Li2PbSnS2Se2 [No. 5] was studied in HSE06, where its calculated widest gap near the Fermi level equals 2.578 eV and its calculated gap between filled and empty levels equals 2.578 eV.

Within BEEF-vdW, a neutral vacancy on the O sublattice (VO) in CdGeTeO6 [No. 149] (calculated in a cell of 27 atoms) is found to have a calculated widest gap near the Fermi level of 1.780 eV and a calculated gap between filled and empty levels of 1.780 eV.

BaZrO3 [No. 140] was studied in r2SCAN+SOC, where its calculated widest gap near the Fermi level equals 3.692 eV and its calculated gap between filled and empty levels equals 3.692 eV. In the lab, BaZrO3 (perovskite, Pm-3m) shows a band gap of 5.0 eV (powder, optical spectroscopy).

Within r²SCAN, a Sn-for-As substitution (SnAs) in GaAs [No. 136] (on 1 of 16 sublattice sites) is found to have a calculated widest gap near the Fermi level of 0.638 eV and a calculated gap between filled and empty levels of 0.000 eV. As measured, undoped GaAs (F-43m) has a band gap of 1.35 eV (direct).

A Te-for-As substitution (TeAs) (site 5 of 7) in InGa6As7 [No. 8] (on 1 of 21 sublattice sites) was studied in HSE06, where its calculated widest gap near the Fermi level equals 0.689 eV and its calculated gap between filled and empty levels equals 0.000 eV.

A neutral H interstitial in SnGe6Se3Te4 [Cm] (56-atom cell) was studied in HSE06, where its calculated widest gap near the Fermi level equals 0.711 eV and its calculated gap between filled and empty levels equals 0.000 eV.

A neutral vacancy on the B sublattice (VB) in Li2BF5 [No. 141] (calculated in a cell of 32 atoms) was studied in PBEsol0 (remark: doubtful: the cell, or its vacuum, may be too small for this result), where its calculated widest gap near the Fermi level equals 6.799 eV, its calculated gap between filled and empty levels equals 0.000 eV, its net spin moment of the cell equals 1 μB and its largest spin moment on one atom equals 0.318 μB.

Within LDA, Y2ZrO5 [C2/c] is found to have a calculated widest gap near the Fermi level of 4.172 eV and a calculated gap between filled and empty levels of 4.172 eV.

Within HSE06, ZnV2O6 [No. 5] is found to have a calculated widest gap near the Fermi level of 4.105 eV and a calculated gap between filled and empty levels of 4.105 eV. In the lab, ZnV2O6 (C2/m) shows a band gap of 2.09 eV (powder, diffuse reflectance).

MgCd3S3Te [No. 8] was studied in HSE06, where its calculated widest gap near the Fermi level equals 1.473 eV and its calculated gap between filled and empty levels equals 1.473 eV.

Within HSE06, a Zn-for-Hg substitution (ZnHg) in metacinnabar (HgS) (3.7% Zn substitution) (remark: doubtful: differences from other cells or methods may come from unequal k-meshes, smearings or other settings) is found to have a calculated widest gap near the Fermi level of 0.527 eV and a calculated gap between filled and empty levels of 0.527 eV. Experimentally, HgS (F-43m) has an optical gap of 0.54 eV (film, absorption edge from transmission and reflection).

Mg6SnO8 [No. 225] was studied in DD-r2SCANH, where its calculated widest gap near the Fermi level equals 7.508 eV and its calculated gap between filled and empty levels equals 7.508 eV.

Within HSE06, a Sb-for-Si substitution (SbSi) in chalcopyrite ZnSiP2 (on 1 of 8 sublattice sites) is found to have a calculated widest gap near the Fermi level of 1.409 eV and a calculated gap between filled and empty levels of 0.000 eV. Experiment gives undoped ZnSiP2 (I-42d) a band gap of 2.13 eV (77 K, pseudodirect, possibly indirect or defect-related; E perpendicular to c, absorption).

Within GW (G0W0 from r2SCAN), Hf2ZrTiO8 [No. 111] is found to have a calculated widest gap near the Fermi level of 5.590 eV and a calculated gap between filled and empty levels of 5.590 eV.

Cl substituting for Te (next to 2 Sb and 1 Sc) in ScSbSe2Te [P1] (1 in 6) was studied in HSE06+D3(BJ) (remark: doubtful), where its calculated widest gap near the Fermi level equals 0.503 eV.

Within B3PW91, a neutral O interstitial defect (O_i) in CdRhF6 [No. 148] (calculated in a cell of 32 atoms) (remark: doubtful) is found to have a calculated widest gap near the Fermi level of 2.301 eV.